Cu$_4$P$_2$O$_9$ (space group Pnma) by DFT-r2SCAN => crystal density 4.486 g/cc, mean distance to the closest neighbouring atom 1.652 angstrom, lattice constant a 8.083 angstrom, cell length b 6.218 angstrom, c lattice constant 13.55 angstrom, average Cu-site bond length (5 nearest neighbors) 2.031 angstrom; vs observed: a = 8.088, b = 6.27, c = 13.384 Å (single crystal, 293 K, single-crystal X-ray diffraction, on the paper's own axes)